Calculated properties

crystal & symmetry & case & experimental value & functional & remark & result \\
\hline
trigonal ordered ZnSe$_{0.5}$Te$_{0.5}$ & P3m1 & +3% biaxial strain in the (0001) plane, other dimensions held & - & Stillinger-Weber (force field) & - & lowest optical phonon at the zone centre (negative if imaginary) 75.25 cm⁻¹ \\
cubic BiTiO$_3$ & Pm$\bar{3}$m & at 4 GPa & - & r²SCAN & - & volume 12.0 Å³/atom \\
Li2SO4 & Cmcm & - & - & GGA-PBEsol & - & hole mass (harmonic mean over directions) 2.243 m_e \\
β-Si$_3$N$_4$ & - & -1.2% biaxial strain in the (0001) plane & - & GFN1-xTB (tight binding) & - & energy relative to the unstrained cell 4.216 meV/atom; mean in-plane stress, positive in tension -5.021 GPa \\
tetragonal Na$_2$PtH$_4$ & I4/mmm & +1.5% biaxial strain in the (100) plane & - & GLLB-SC & - & computed smallest direct gap 5.372 eV \\
tetragonal Pb$_2$HfZrO$_6$ & P4/mmm & - & - & HSE06@PBE & - & computed smallest direct gap 3.512 eV \\
monoclinic Hf$_2$TaC$_3$ & C2/m & - & - & r²SCAN & - & density of states within about 0.4 eV of the Fermi level 0.211 states/eV per atom; energy relative to the C2/m order with 50% unlike pairs -1.975 meV/atom \\
bcc As & - & at 0.5 GPa & - & GGA-PBE & - & density of states at the Fermi level 0.545 states/eV per atom; mean Fermi velocity 14.34 10⁵ m/s \\
MoS$_2$ & - & two-dimensional crystal, -0.5% uniaxial strain along a shortest lattice vector & - & DFT-LDA & - & electron affinity 4.12 eV \\
monoclinic PbSi$_5$C$_3$Ge$_3$ & Pm & - & - & PET-OMat-S (machine-learned potential) & - & formation energy 0.26 eV/atom \\
CoTe & P63/mmc & +1.5% biaxial strain in the (0001) plane & - & r²SCAN+SOC & - & density of states at the Fermi level 0.727 states/eV per atom; energy relative to the unstrained cell 5.343 meV/atom; mean in-plane stress, positive in tension 3.245 GPa \\
trigonal Ag$_2$CuBr$_3$ & P$\bar{3}$m1 & - & - & AM05 & doubtful: it includes the strain energy of another functional's geometry & formation energy -0.19 eV/atom \\
monoclinic ordered AlAs$_{0.8}$Sb$_{0.2}$ & Cm & - & - & PBE+D3 & - & hole mass (harmonic mean over directions) 0.379 m_e \\
YSi2VO8 & I-4m2 & - & - & GGA-PBE & - & mean electron effective mass 3.09 m_e \\
rhombohedral MgSiN$_2$ & R3m & - & - & SCAN & - & volume 10.7 Å³/atom \\
skutterudite LaRu$_4$P$_{12}$ & - & -1.5% biaxial strain in the (001) plane, other dimensions held & unstrained LaRu4P12 (filled skutterudite, Im-3): band gap = 0 eV (a metal, no gap) & optB88-vdW & - & computed band gap 0.00 eV \\
B2 MgLi & Pm$\bar{3}$m & - & - & GGA-PBE & - & density of states within about 0.2 eV of the Fermi level 0.414 states/eV per atom; mean Fermi velocity 8.962 10⁵ m/s; shear modulus (Hill average) 16.98 GPa; Young's modulus (Hill average) 41.86 GPa; elastic constant C11 36.36 GPa; elastic constant C12 20.93 GPa \\
trigonal Pb$_2$CdSeTe$_2$ & P$\bar{3}$m1 & - & - & GGA-PBEsol & - & computed band gap 0.15 eV \\
trigonal ordered Cd$_{0.5}$Zn$_{0.5}$S & P3m1 & - & - & GGA-PBE & - & volume 23.1 Å³/atom \\
tetragonal ordered Hf$_{0.5}$Ti$_{0.5}$O$_2$ & I$\bar{4}$m2 & +3% uniaxial strain along [001] & - & GW (G0W0 from PBE) & - & computed smallest direct gap 4.343 eV \\
D023 ZrAl$_3$ & I4/mmm & at 2.5 GPa & ZrAl3 (I4/mmm) at ambient pressure: volume = 17.34 Å³/atom (diffraction) & PET-OMAD-S (machine-learned potential) & - & volume 16.6 Å³/atom \\
trigonal YScAlN$_3$ & P3m1 & - & - & HSE & - & computed smallest direct gap 2.240 eV \\
Ru3Nb2N5 & R-3m & on the lattice of Ti3Nb2N5 & - & GGA-PBE & - & spin polarisation near the Fermi level -14.87 % \\
monoclinic W$_3$MoS$_5$Se$_3$ & Pm & at 2 GPa & - & GFN1-xTB (tight binding) & - & hole mass (harmonic mean over directions) 0.631 m_e \\
4H-Ag & P63/mmc & +1.5% shear strain between [0001] and [11-20] & - & EAM (force field) & - & energy relative to the unstrained cell 0.282 meV/atom; shear stress 0.349 GPa \\
monoclinic Ca$_2$FeNi$_3$O$_8$ & Pc & - & - & r²SCAN & - & net magnetic moment 0.57 μB/atom \\
L12 YAl$_3$ & - & - & - & PET-MAD-S 1.6 (machine-learned potential) & - & volume 19.2 Å³/atom \\
rhombohedral BaNb$_3$O$_6$ & R3m & - & - & r²SCAN & - & density of states within about 0.2 eV of the Fermi level 0.309 states/eV per atom \\
cubic AgNbO$_3$ & - & - & AgNbO3 (Pbcm): optical gap = 2.8 eV (roughly, at an unstated temperature, by optical absorption, on a polycrystal) & GGA-PBEsol & - & computed smallest direct gap 1.567 eV \\
tetragonal ordered Na$_{0.5}$Li$_{0.5}$H & P4/mmm & +2% biaxial strain in the (001) plane, other dimensions held & - & HSEsol & - & computed smallest direct gap 4.810 eV \\
hexagonal PtNi & P$\bar{6}$m2 & - & Ni0.5Pt0.5 (alloy, Fm-3m): saturation moment per atom = 0.22 μB (average moment per atom) & GGA-PBEsol & - & net magnetic moment 0.53 μB/atom \\
orthorhombic ordered Sn$_{0.25}$Si$_{0.25}$Ge$_{0.5}$ & Pmm2 & at 3 GPa & - & GGA-PBE & - & lattice constant a 4.094 Å; lattice constant b 4.131 Å; lattice constant c 5.825 Å; density 4.924 g/cm³; mean distance to the nearest neighbour 2.480 Å; shortest distance from Ge to its first shell of neighbours 2.437 Å \\